DFT results

Calculations on orthorhombic Ba3SeTe2 (Immm) with HSE06 hybrid DFT yield a minimum optical phonon frequency ω_min at the Γ point (imaginary modes negative) of 58.35 cm^-1.
Calculations on monoclinic KRbMg3GeP4 (P2) (+2.4% uniaxial strain along [001], other dimensions held) with HSE06 hybrid DFT yield a minimum optical phonon frequency ω_min at the Γ point (imaginary modes negative) of 40.29 cm^-1.
Calculations on Ti2Ag2InGa (P-6m2) with rVV10 yield a density of electronic states g(E) within roughly 0.2 eV on either side of the Fermi level of 0.959 states/eV per atom.
With HLE17, we obtain for tetragonal Rb2MgGeTe4 (I-42m) (+1.6% biaxial strain in the (100) plane, other dimensions held) a calculated direct band gap of 1.341 eV.
With PET-OMAD-S (machine-learned potential), we obtain for wurtzite AlN (P63mc) a bulk elastic modulus of 193 GPa. As measured, AlN (P63mc) has a bulk modulus of 220 GPa (wurtzite).
Calculations on orthorhombic Ca2MgPAs (Cmc2_1) (+1.6% biaxial strain in the (010) plane) with r2SCAN meta-GGA yield a static relative permittivity of 15.0.
With AM05, we obtain for titanium dioxide(B) an E_f of -3.15 eV atom⁻¹. Experimentally, TiO2 (P42/mnm) has a formation enthalpy of -943.9 kJ/mol (298 K, CODATA review of thermochemical data).
Calculations on Hf2SnN MAX phase with HSE06 hybrid DFT yield a minimum optical phonon frequency ω_min at the Γ point (imaginary modes negative) of 53.86 cm^-1.
Calculations on tetragonal NaZnCdGaO4 (I-4) with MACE-MPA-0 (machine-learned potential) yield an E_f of -1.67 eV atom⁻¹.
With HSE06 hybrid DFT, we obtain for orthorhombic Ti2N (dititanium nitride) (Pmmn) (on the lattice of Mo2N) a calculated Eg of 0.00 eV.
Calculations on CuAu-ordered GaAlN2 (P-4m2) with DFT (PBEsol) (remark: doubtful) yield a lattice thermal conductivity parallel to c (300 K) of 106.9 W/m-K.
Calculations on BaSrCdMoO6 (F-43m) with EV93 yield a direction-averaged optical dielectric constant of 4.810, a directionally averaged long-wavelength refractive index of 2.193 and a signed birefringence (nε − nω) of 0.000.